DFT results

crystal & space group & case & functional & remark & highest zone-center phonon frequency [cm⁻¹] & measured \\
\hline
MgCd2SeTe2 & P3m1 & - & PBE & without LO-TO splitting & 281 & - \\
HgSiNP & P3m1 & +0.75% uniaxial strain along [11-20] & PET-OMat-S (machine-learned potential) & without LO-TO splitting & 922 & - \\
InB$_{3}$N$_{3}$P & Pmm2 & - & MACE-MPA-0+D3(BJ) (machine-learned potential) & without LO-TO splitting & 1268 & - \\
Mo$_{3}$Pd & Pm$\bar{3}$m & on the lattice of Mo3Ni & EAM (force field) & without LO-TO splitting & 216 & - \\
GaTe & - & nanosheet, +1.5% biaxial strain in its plane & LDA & without LO-TO splitting & 288 & - \\
zinc-blende AlP & F-43m & - & PBE & without LO-TO splitting & 427 & zone-centre TO phonon = 439 cm⁻¹ (sphalerite, 298 K) \\
NiMn3Te4 & C2/m & - & MACE-MPA-0 (machine-learned potential) & without LO-TO splitting & 152 & - \\
SbBr$_{3}$ & R$\bar{3}$ & - & PBE+D3(BJ) & without LO-TO splitting & 197 & - \\
cubic K$_{3}$Bi & Fm$\bar{3}$m & +2% uniaxial strain along [110], other dimensions held & r²SCAN & without LO-TO splitting & 112 & - \\
SiGe & Imm2 & +2% biaxial strain in the (001) plane, other dimensions held & GFN1-xTB (tight binding) & without LO-TO splitting & 397 & Si0.5Ge0.5 (diamond-type random alloy, Fd-3m): highest zone-centre phonon = 490 cm⁻¹ (film, 300 K, Raman scattering) \\
NiSi$_{2}$ & Fm$\bar{3}$m & -1.5% uniaxial strain along [001] & PBEsol & without LO-TO splitting & 348 & - \\
GaAlSb$_{2}$ & P$\bar{4}$m2 & - & LDA & without LO-TO splitting & 334 & - \\